[r2SCAN+SOC] Pb2HgS3 (C2/m), (100) surface, 12.0 Å film: ionization energy = 4.78 eV
[r²SCAN] La-Au-Ag-Ga compound LaAu4AgGa2 (R-3m, no. 166), Li-on-Ag substitution, 1 in 4 (remark: doubtful): mean density of states in a window of roughly ±0.4 eV centred on EF = 0.332 states/eV per atom
[optPBE-vdW] Ti-Mn-Fe-Pt compound TiMnFePt (F-43m, no. 216) (remark: doubtful: it includes the strain energy of another functional's geometry): formation energy per atom = -0.39 eV per atom
[GW (G0W0 from r2SCAN)] LiInI4O12 (P-1, no. 2): calculated minimum direct band gap = 5.293 eV; vs experiment: band gap = 4.27 eV (optical diffuse reflectance)